r2SCAN+D3(BJ) predicts that GeH3Cl in Cmc21 (at 4 GPa) has a computed direct gap E_g,dir of 5.155 eV.
When unstrained MgGeO3 (Pbca) is measured, the optical gap is 5.68 eV (polycrystal, 295 K, diffuse reflectance). mBJ predicts that ilmenite-type magnesium metagermanate (-1.5% uniaxial strain along [1-100]) has a computed direct gap E_g,dir of 6.325 eV.
DFT (PBEsol) gives calcium selenite (CaSeO3) in P21/c a computed direct gap E_g,dir of 4.407 eV.
HSE06+D3 predicts that C7H4Cl2O in P21 (+3% biaxial strain in the (001) plane, other dimensions held) has a computed direct gap E_g,dir of 3.929 eV, a strain energy per atom of 0.712 meV/atom and a mean in-plane stress σ_∥ (positive = tensile) of 0.570 GPa.
TASK predicts that boron monoselenide (BSe) in R-3m (at 1 GPa) has a computed direct gap E_g,dir of 3.478 eV.
As measured, unstrained ZnS (zincblende, F-43m) has a band gap of 3.66 eV (300 K). HSE06 hybrid DFT predicts that zinc sulfide (ZnS) in P3m1 (+2% biaxial strain in the (10-10) plane) has a computed direct gap E_g,dir of 3.171 eV.
HSE06+D3 predicts that SiCl3 in R-3 (-2.4% biaxial strain in the (0001) plane) has a computed direct gap E_g,dir of 6.567 eV, a hole conductivity effective mass (directional harmonic mean) of 2.641 mₑ, a strain energy per atom of 1.946 meV/atom and a mean in-plane stress σ_∥ (positive = tensile) of -0.373 GPa.
ωB97X predicts that Cu2ZnGeS3Te in P1 has a computed direct gap E_g,dir of 5.489 eV.
rev-vdW-DF2 gives HfSn4S8Se2 in C2/m (-1.5% biaxial strain in the (001) plane) a computed direct gap E_g,dir of 0.822 eV.
HSE06 hybrid DFT predicts that C26H18N4Ni in Cmc21 (at 4.5 GPa) has a computed direct gap E_g,dir of 1.856 eV and a hole conductivity effective mass (directional harmonic mean) of 1.357 mₑ.
MN12-SX gives AuAlTe2 in I-42d a computed direct gap E_g,dir of 1.225 eV.
vdW-DF2 predicts that InGaAl4Sb4P2 in Cm (on the lattice of InGaAl4Sb4As2) (remark: doubtful: the gap is so narrow that the bands may be crossed or inverted) has a computed direct gap E_g,dir of 0.044 eV.
HSE06+D3(BJ) gives C16H11IO in P1 (at 2 GPa) a computed direct gap E_g,dir of 2.642 eV and a hole conductivity effective mass (directional harmonic mean) of 2.000 mₑ.
evGW0@r2SCAN gives Mg2PbZnTe4 in Pm (+0.5% uniaxial strain along [100]) a computed direct gap E_g,dir of 2.271 eV and a 50th-percentile optical transition energy of 5.146 eV.
r2SCAN+D3(BJ) predicts that C4H5N3O2 in P1 (at 6 GPa) has a computed direct gap E_g,dir of 2.123 eV.
HSE06 hybrid DFT predicts that RbKCl2F12 in R-3 (+1% biaxial strain in the (11-20) plane) has a computed direct gap E_g,dir of 4.667 eV.
r2SCAN meta-GGA predicts that SrPb5Te6 in C2/m (+3% biaxial strain in the (001) plane, other dimensions held) has a computed direct gap E_g,dir of 1.492 eV.
B3LYP gives SbVO4 in Cmc21 a computed direct gap E_g,dir of 3.227 eV.
HSE06+D3 predicts that C10H6Br2N2O4 in P-1 (at 2 GPa) has a computed direct gap E_g,dir of 2.360 eV.
In experiments on unstrained Ba0.5Sr0.5Nb2O6 (alloy, P4bm), the smallest direct gap is 4.4 eV (photoelectrolysis quantum efficiency). BEEF-vdW predicts that BaSrNb4O12 in P2/m (+2.4% biaxial strain in the (100) plane, other dimensions held) has a computed direct gap E_g,dir of 3.084 eV.
Experiment gives unstrained V2O5 (Pmmn) a smallest direct gap of 2.3 eV (powder, diffuse reflectance). GLLB-SC predicts that α-V2O5 in Pmmn (+2.25% shear strain between [010] and [001]) has a computed direct gap E_g,dir of 3.438 eV.
HSE06+D3 predicts that C12H10Cl2CdN2O4 in P-1 has a computed direct gap E_g,dir of 3.877 eV.
M05 predicts that C6H16I2N2Pd in C2/c (at 2 GPa) has a computed direct gap E_g,dir of 3.508 eV.
DD-PBE0 predicts that Cs2NaNF6 in Fm-3m (at 3 GPa) has a computed direct gap E_g,dir of 5.986 eV.